Simulation summary

| Compound | Symmetry | System | experiment | Theory | Remark | Result |
|---|---|---|---|---|---|---|
| GeSi₅N₈ | Pm | - | - | GFN1-xTB (tight binding) | - | direction-averaged hole mass mh (harmonic mean) 1.849 m0 |
| TlY2CuS4 | Cmcm | - | - | PET-MAD-S 1.6 (machine-learned potential) | - | G_Hill 32.60 GPa; VRH Young's modulus 82.04 GPa |
| tellurium (Te) | P3₁21 | - | volume = 33.99 Å³/atom (diffraction) | DFT (LDA) | - | cell volume per atom 31.0 Å^3/atom |
| PdCoFe₂ | Pmmm | -1.5% biaxial strain in the (010) plane | - | DFT-PBEsol | - | theoretical band gap 0.00 eV |
| ReNbS₄ | - | sheet, +0.8% biaxial strain in its plane | - | HSE06@PBE | - | theoretical band gap 1.57 eV |
| δ-tungsten carbide | - | - | volume = 10.32 Å³/atom (diffraction) | DFT-PBE | - | cell volume per atom 10.5 Å^3/atom |
| SnGeSi₂O₈ | P1 | +1.5% uniaxial strain along [001], other dimensions held | - | GLLB-SC | doubtful: the differences between the cells may be largely numerical noise or rounding | electron effective mass m* 0.83 m0 |
| FeZr₆Te₂ | P-62m | +3% biaxial strain in the (0001) plane, other dimensions held | - | vdW-DF-C09 | - | density of electronic states g(E) within roughly 0.2 eV on either side of the Fermi level 0.778 states/eV per atom |